{"compound": "AlIn₃O₆", "space_group": "P6̄m2", "system": "+0.8% strain applied along the [112̄0] axis", "method": "HSE06", "mean strain normal to the load axis [%]": -0.299}
{"compound": "Cd₃Ba₃SbAs₂H₃", "space_group": "R3", "method": "WC", "hole effective mass (harmonic mean over directions) [m_e]": 1.072}
{"compound": "PdPt", "space_group": "P6̄m2", "method": "PBEsol+DMFT", "long-time d-shell moment in the paramagnet (maximum over sites) [μB]": 0.108, "largest instantaneous d-shell magnetic moment [μB]": 0.749, "quasiparticle mass enhancement 1/Z": 1.103}
{"compound": "Zr₂ScZn", "space_group": "P4mm", "method": "PBEsol", "remark": "without LO-TO splitting", "highest optical phonon frequency at Γ [cm-1]": 196}
{"compound": "K2Li2MgZnTe4", "space_group": "Cm", "method": "vdW-DF-C09", "me* [m_e]": 0.18}
{"compound": "MgCdZnS3", "space_group": "R3m", "system": "-2% uniaxial strain along [11-20]", "method": "PBEsol", "wavenumber of the lowest-lying optical phonon at the Brillouin zone centre (negative if imaginary) [cm-1]": 42.31, "one-third of the trace of the high-frequency dielectric tensor": 5.429, "direction-averaged n(0)": 2.330}
{"compound": "AlAgMg₂Se₄", "space_group": "I4̄2m", "system": "biaxially strained by +1.6% in the (001) plane", "method": "TPSS", "V/N [A^3/atom]": 26.1}
{"compound": "MoV", "space_group": "Imma", "system": "in the NbMo lattice", "method": "PBEsol", "electrical resistivity at 300 K [uOhm cm]": 14.2}
{"compound": "K₂CsBr₃", "space_group": "P3̄m1", "method": "HSE06", "V/N [A^3/atom]": 41.0}
{"compound": "Sn₂Ag₂Sr", "space_group": "I4/mmm", "method": "PET-OMAD-S (machine-learned potential)", "V/N [A^3/atom]": 24.8, "experimental value": "volume 25.58 Å³/atom (diffraction)"}
{"compound": "GaPdHf", "space_group": "P6̄m2", "method": "HSE06", "formation enthalpy [eV per atom]": -0.77}
{"compound": "PtCoF₆", "space_group": "R3̄", "system": "biaxially strained by -0.8% in the (101̄0) plane", "method": "SevenNet-l3i5 (machine-learned potential)", "V/N [A^3/atom]": 13.1, "experimental value": "unstrained PtCoF6 (R-3): volume 12.46 Å³/atom (diffraction)"}